First-principles data

Calculations on BaAg2Pd in Cmcm with DFT (PBEsol) yield a V/N of 24 Å3/atom.
With PET-OMAD-S (machine-learned potential), we obtain for MoAsP in Pmc2$_{1}$, No. 26 (1 + 1 superlattice) a compression modulus of 163 GPa.
Calculations on TaMo$_{3}$ in Fm$\bar{3}$m, No. 225 with RPA@r2SCAN yield an enthalpy of formation of -0.1 eV/atom.
Calculations on NiSiGe in P4/mmm (2 + 2 superlattice) with DFT (PBEsol) yield a compression modulus of 139 GPa.
Calculations on SrMgCu$_{2}$ in P4/mmm, No. 123 with DFT (PBEsol) yield a V/N of 20 Å3/atom.
Calculations on UCo$_{2}$Pt$_{2}$Sn in P$\bar{4}$m2, No. 115 (2 + 2 superlattice) with DFT (PBEsol) (remark: doubtful) yield a net magnetization of 0.1 μB per atom.
Calculations on HfZrRh2Pd2Ag2 in Pmmm (1 + 1 superlattice) with DFT (PBEsol) yield a V/N of 16 Å3/atom.
With HSE06 hybrid DFT, we obtain for beta-Sn in I4$_{1}$/amd, No. 141 a mean density of states in a window of roughly ±0.4 eV centred on E$_{F}$ of 0.414 states/eV per atom.
Calculations on MnMoIr$_{6}$ in P$\bar{6}$m2, No. 187 (1 + 1 superlattice) with MS2 yield a mean density of states in a window of roughly ±0.4 eV centred on E$_{F}$ of 0.763 states/eV per atom, a near-E$_{F}$ spin polarization of 39.56 % and a largest on-site spin moment of 3.220 μB.
With r2SCAN+D3(BJ), we obtain for a 2D slab of Sb$_{2}$S$_{2}$Te (two layers, parallel, S over S) a calculated band-gap energy of 1.1 eV.
Calculations on Rh$_{3}$Fe in P6$_{3}$/mmc, No. 194 with MACE-MPA-0 (machine-learned potential) yield an enthalpy of formation of 0.0 eV/atom.
Calculations on BaPt$_{2}$Ag$_{2}$Au in Cccm, No. 66 with AM05 (remark: doubtful: it includes the strain energy of another functional's geometry) yield an enthalpy of formation of -0.3 eV/atom.
With LDA+SOC, we obtain for Zr4CN2 in I-4m2 a mean density of states in a window of roughly ±0.4 eV centred on E$_{F}$ of 0.531 states/eV per atom.
Calculations on PbSn2S2Te in Cmc21 with mBJ yield a direction-averaged hole mass m$_{h}$ (harmonic mean) of 0.304 m_0.
Calculations on Mn$_{2}$C in I4/mcm, No. 140 with PBEsol+DMFT yield a max. long-lived d moment (PM state) of 0.508 μB, a maximum equal-time d-shell moment of 2.000 μB and an effective mass enhancement of 1.613.
With SevenNet-l3i5 (machine-learned potential), we obtain for BaSrPb$_{2}$Br$_{2}$ in R3m, No. 160 (1 + 1 superlattice) a V/N of 37 Å3/atom.
With rVV10, we obtain for a 2D slab of ErHCl a work function φ of 4.5 eV.
Calculations on PdAu in P$\bar{3}$m1, No. 164 (3 + 3 superlattice) with DFT (PBEsol) yield a mean density of states in a window of roughly ±0.4 eV centred on E$_{F}$ of 0.802 states/eV per atom.
With r2SCAN meta-GGA, we obtain for V$_{2}$SiGeO$_{4}$ in R$\bar{3}$m, No. 166 (2 + 2 superlattice) a net magnetization of 0.5 μB per atom.
With DFT (PBEsol), we obtain for Hg$_{2}$BiSbAs$_{2}$ in Pc, No. 7 (2 + 2 superlattice) a calculated band-gap energy of 0.0 eV.
With r2SCAN meta-GGA, we obtain for a 2D slab of Mn$_{2}$Ga$_{2}$Se$_{5}$ (two layers, parallel, Se over a deeper Se) a mean density of states in a window of roughly ±0.2 eV centred on E$_{F}$ of 0.056 states/eV per atom and a largest on-site spin moment of 4.526 μB.
Measurements on MgB2 (P6/mmm) find a volume of 9.68 Å³/atom (diffraction). With r2SCAN meta-GGA, we obtain for AlB2-type MgB2 in P6/mmm a V/N of 10 Å3/atom.
Calculations on HfZrO$_{4}$ in Pm, No. 6 (1 + 1 superlattice) with r2SCAN meta-GGA yield a calculated band-gap energy of 4.2 eV.
Calculations on Cu$_{2}$AlGaO$_{4}$ in P2/c, No. 13 (2 + 2 superlattice) with SevenNet-l3i5 (machine-learned potential) yield a V/N of 11 Å3/atom.
With LAK, we obtain for inverse Heusler Fe$_{2}$CoSi in F$\bar{4}$3m, No. 216 (remark: doubtful: it includes the strain energy of another functional's geometry) an enthalpy of formation of -0.1 eV/atom.
Calculations on Co$_{2}$AgSn in P4/mmm, No. 123 with DFT-LDA yield a compression modulus of 185 GPa.
Calculations on NbWS$_{4}$ in R$\bar{3}$m, No. 166 (2 + 2 superlattice) with r2SCAN+D3(BJ) yield a mean density of states in a window of roughly ±0.4 eV centred on E$_{F}$ of 0.438 states/eV per atom.
With r2SCAN meta-GGA, we obtain for ScInAl$_{2}$Sb$_{4}$ in P3m1, No. 156 (1 + 1 superlattice) a V/N of 29 Å3/atom.
With HSE06 hybrid DFT, we obtain for Sr2BiBr in R-3m a calculated band-gap energy of 1.2 eV.
Calculations on InSH in Pm, No. 6 with rev-vdW-DF2 yield an electron effective mass of 0.31 m_0.
With r2SCAN+D3(BJ), we obtain for a 2D slab of Sc$_{2}$Se$_{3}$ (two layers, parallel, Se over a deeper Se) an ionization potential (IP) of 6.7 eV.
With MS0, we obtain for PtRhIn$_{4}$ in P4/mmm, No. 123 (1 + 1 superlattice) a mean density of states in a window of roughly ±0.4 eV centred on E$_{F}$ of 0.444 states/eV per atom.